Th31 Yb1 (space group #221) / PBEsol / formation energy per atom 0.01 eV/atom
LaCrO3 (space group R-3c) / r2SCAN / formation energy per atom -3.19 eV/atom; vs measured: LaCrO3 (Pnma): formation enthalpy -1536 kJ/mol (298.15 K, from solid-state cell emf measured at 875-1175 K)
Cu1 Si2 Ti2(211) slab (space group #127) / r2SCAN / γ_surf 1.79 J/m2
NiAs-type vanadium monophosphide(10-10) slab / r²SCAN+rVV10 / E_vac − EF 4.90 eV
Cu1 Hf2 N1(010) slab (space group #63) / PBEsol / E_vac − EF 4.70 eV
TaNbN (space group P4/nmm) / r2SCAN / D_calc 12.17 g cm⁻³ / energy above the convex hull of competing phases 225 meV atom⁻¹ / cohesive energy of the solid 7.21 eV/atom / density of states at the Fermi energy 0.51 per eV per atom
Ag2 Cd1 S1 Se3 Si1 (space group #8) / HSE06 / calculated VBM–CBM gap 1.52 eV
Mg3SeS2 (space group Cc) / r2SCAN / D_calc 2.52 g cm⁻³ / energy above the convex hull of competing phases 25 meV atom⁻¹ / cohesive energy of the solid 3.84 eV/atom
Cu2SnTe3 (space group Imm2), (010) surface / r2SCAN / γ_surf 0.30 J/m2
B2 Ru2 Y1 (space group #70) / r2SCAN / average volume per atom 14.3 A^3/atom
Bi1 F1 S2 Sr1 (space group #129) / HSE06 / calculated VBM–CBM gap 1.22 eV; vs measured: optical gap 1.07 eV (at an unstated temperature, by optical absorption, on a powder)
Al4 Co1 Mg1(111) slab (space group #63) / r2SCAN / E_vac − EF 4.02 eV
C2 Mo1 Y1 (space group #62) / r2SCAN / formation energy per atom -0.36 eV/atom
La1 Sc2 Si4 (space group #71) / r2SCAN / average volume per atom 19.6 A^3/atom
Bi2 O6 S1(100) slab (space group #14) / r2SCAN / γ_surf 0.27 J/m2
C4N6 (space group Cmce) / DD-r²SCANH / DD-r²SCANH Eg(min. direct) − Eg(fundamental) 0.00 eV
C2 Nb1 Ti1(10-14) slab (space group #166) / r2SCAN / γ_surf 1.61 J/m2
Ge2 Se1 Te1 (space group #160) / HSE06 / calculated VBM–CBM gap 0.77 eV
HfZr2N4 (space group Cmcm) / r2SCAN / D_calc 8.14 g cm⁻³ / energy above the convex hull of competing phases 59 meV atom⁻¹ / cohesive energy of the solid 7.04 eV/atom
Cs1 Se2 Sm1 (space group #166) / r²SCAN+rVV10 / bulk modulus K 39 GPa
Cd7 Te8 Zn1 (space group #216), As at an interstitial site (As_i) / the study of a defect (r²SCAN+rVV10, against HSE06's band edges) / defect formation energy E_f (EF at midgap, most favorable chemical potentials) 2.13 eV / interstitial E_f at EF = Eg/2 (elemental chemical potential) 2.13 eV
Be8 Ir1 S16 Zn7 (space group #1) / r²SCANh / average volume per atom 17.0 A^3/atom
N10 Pb1 Si7 (space group #7) / the study of doping limits (r²SCAN, against HSE06's band edges) / CBM energy minus n-type Fermi-level pinning energy 0.90 eV
SrAl4O7 (space group C2/c), N on O's site / r²SCAN, against HSE06's band edges / donor energy level below the bottom of the conduction band 4.16 eV / depth of the deepest energy level introduced by nitrogen 2.55 eV / acceptor CTL w.r.t. VBM 2.99 eV